Simulation summary

| crystal | symmetry | method | remark | volume [Å³ per atom] | experimental value |
|---|---|---|---|---|---|
| Fe-Pd-Pt-Ni compound Fe3Pd3PtNi2 | Cm, no. 8 | DFT (r2SCAN) | - | 13.3 | - |
| Ba3MgO | Pm-3m | r2SCAN+D3(BJ) | - | 34.3 | - |
| ordered ZnP0.5As1.5 | Cmc21, no. 36 | PET-OMAD-S (machine-learned potential) | - | 21.4 | - |
| Ag2GeSSe2 | Cmc21, no. 36 | hybrid DFT (HSE06) | - | 24.8 | - |
| Mn3Ge2 (manganese germanide) | R-3m, no. 166 | DFT-PBEsol | - | 13.0 | - |
| Ta-Ir-Rh-Ni compound Ta4IrRhNi16 | P-1, no. 2 | DFT-PBEsol | - | 11.9 | - |
| Ca2Mg2SiGe | Imma, no. 74 | DFT-PBEsol | - | 23.0 | - |
| ordered In0.5Al0.5S | Pnma, no. 62 | r2SCAN+rVV10 | - | 23.7 | - |
| Mg-Sc-In compound MgSc3In | Cmcm, no. 63 | DFT-PBEsol | - | 22.3 | - |
| V3C2 (vanadium carbide) | Cmcm, no. 63 | DFT (r2SCAN) | - | 9.7 | - |
| Cu2HgGeS2Se2 | Fmm2, no. 42 | PET-MAD-S 1.6+D3(BJ) (machine-learned potential) | - | 21.1 | - |
| Ta2NiPd3Au2 | C222 | EAM (force field) | doubtful: it relaxed to a cell whose proportions differ from the given one's by over 8% | 16.2 | - |
| NiBi4 | P4/nbm | SevenNet-0 (machine-learned potential) | - | 28.7 | - |
| In3GaAl2N3AsP2 | P1, no. 1 | PET-OMat-S (machine-learned potential) | - | 18.3 | - |
| LaNi2In | R-3m | SevenNet-0 (machine-learned potential) | - | 20.2 | - |
| ZrIrAs (zirconium iridium arsenide) | Imm2, no. 44 | DFT-PBEsol | - | 17.0 | - |
| ZrMo3C2N2 | C2/m, no. 12 | DFT (r2SCAN) | - | 10.9 | - |
| B-V2O5 | C2/c, no. 15 | SevenNet-0+D3(BJ) (machine-learned potential) | - | 10.4 | V2O5 (Pmmn): volume 12.80 Å³/atom (292 K, diffraction) |
| Zr-Pd-Ag compound ZrPdAg | P63/mmc, no. 194 | PET-OMAD-S (machine-learned potential) | - | 17.6 | - |
| CsLiCdSe2 (cesium lithium cadmium selenide) | I-4m2, no. 119 | DFT-PBEsol | - | 27.6 | - |
| Pb3SSe2 | P-3m1, no. 164 | MACE-MPA-0 (machine-learned potential) | - | 29.2 | - |
| BeCd3TeSe3 | R3m | r2SCAN-L | - | 27.2 | - |
| In2SnS (indium tin sulfide) | I-42d, no. 122 | DFT (r2SCAN) | - | 31.1 | - |
| SrGe2I6 | C2/m, no. 12 | rev-vdW-DF2 | - | 39.4 | - |
| TaMoN2 (tantalum molybdenum nitride) | P-3m1, no. 164 | DFT (r2SCAN) | - | 10.4 | - |
| Rh-Pd compound Rh4Pd | Immm, no. 71 | DFT-PBEsol | - | 13.7 | - |
| AgCuSb (silver copper antimonide) | I4/mmm, no. 139 | DFT (r2SCAN) | - | 18.8 | - |
| Pt-Ni-Al-Co compound Pt4NiAlCo4 | Cmmm, no. 65 | r2SCAN+rVV10 | - | 12.9 | - |
| ordered InP0.8Sb0.2 | I-4, no. 82 | MACE-MPA-0 (machine-learned potential) | - | 28.2 | - |
| In6TeS3Se2 | Cm, no. 8 | r2SCAN+D3(BJ) | - | 29.2 | - |
| K2H2SeS | P1, no. 1 | DFT (r2SCAN) | - | 33.5 | - |
| LaY3Ag2 | P4/mmm | MACE-MPA-0 (machine-learned potential) | - | 27.8 | - |